Calculated properties

- FeCo₃Pt₂ (space group P2/m, monoclinic): PET-OMat-S (machine-learned potential) ΔE_f -0.1 eV atom⁻¹
- IrNi₇ (space group Fm3̄m, cubic): RPA@PBEsol (remark: doubtful: it includes the strain energy of another functional's geometry) ΔE_f 0.0 eV atom⁻¹
- CdZn3SSe3 (space group Cm): DFT (PBEsol) ΔE_f -0.7 eV atom⁻¹
- Mg₂S₃O (space group P2₁, monoclinic): hybrid DFT (HSE06) (remark: doubtful: it includes the strain energy of another functional's geometry) ΔE_f -1.2 eV atom⁻¹
- Sr₂As₂O₂S₃ (space group C2/m, monoclinic): DFT (PBEsol) ΔE_f -1.5 eV atom⁻¹
- Cu₂TeCl₆ (space group R3̄, rhombohedral): PET-MAD-S 1.6+D3(BJ) (machine-learned potential) ΔE_f -0.7 eV atom⁻¹
- Hf₂VTiN₄ (space group Pmm2, orthorhombic): SevenNet-0 (machine-learned potential) ΔE_f -1.6 eV atom⁻¹
- CoPdSi₂ (space group Pmc2₁, orthorhombic): hybrid DFT (HSE06) ΔE_f -0.5 eV atom⁻¹
- TiPdZnAl (space group F-43m): AM05 ΔE_f -0.5 eV atom⁻¹
- rutile RuO₂: MACE-MPA-0 (machine-learned potential) ΔE_f -1.2 eV atom⁻¹; vs expt.: formation enthalpy -305.1 kJ/mol, or -1.054 eV/atom (298 K, Kubaschewski thermochemical tables)
- GaAl₂BAs₄ (space group P3m1, trigonal): optB88-vdW (remark: doubtful: it includes the strain energy of another functional's geometry) ΔE_f -0.2 eV atom⁻¹
- Sc₂Pt₃Zn (space group P3̄m1, trigonal): SG4 ΔE_f -1.0 eV atom⁻¹
- Sr₂Ca₄TeSe₄S (space group C2, monoclinic): optB86b-vdW (remark: doubtful: it includes the strain energy of another functional's geometry) ΔE_f -2.1 eV atom⁻¹
- TiZn₂Si (space group P4/mmm, tetragonal): DFT (PBEsol) ΔE_f -0.4 eV atom⁻¹
- Ti₂TaAlC₂ (space group P3m1, trigonal): WC (remark: doubtful: it includes the strain energy of another functional's geometry) ΔE_f -0.8 eV atom⁻¹
- La₂CuZn (space group Pmm2, orthorhombic): DFT (PBEsol) ΔE_f -0.2 eV atom⁻¹
- ScAsO₄ (space group I4₁/a, tetragonal): MS2 (remark: doubtful: it includes the strain energy of another functional's geometry) ΔE_f -2.3 eV atom⁻¹
- PdPtTe₂ (space group Pmmm, orthorhombic): DFT (PBEsol) ΔE_f -0.2 eV atom⁻¹
- Ga₂AlAs₃ (space group C222₁, orthorhombic): DFT (PBEsol) ΔE_f -0.4 eV atom⁻¹
- NbTiGe (space group I4/mmm, tetragonal): SOGGA11 ΔE_f -0.6 eV atom⁻¹
- Au₄In₇Sb (space group P4̄3m, cubic): PET-OMAD-S (machine-learned potential) ΔE_f -0.2 eV atom⁻¹
- ScTi₂RuN (space group I4/mcm, tetragonal): DFT (r2SCAN) ΔE_f -1.1 eV atom⁻¹
- Cu₄Si₂S₄TeSe (space group Cm, monoclinic): PBEsol+D3(BJ) (remark: doubtful: it includes the strain energy of another functional's geometry) ΔE_f -0.4 eV atom⁻¹
- Cu₂Hg₂In₂TeS₅ (space group P1, triclinic): DFT (PBEsol) ΔE_f -0.4 eV atom⁻¹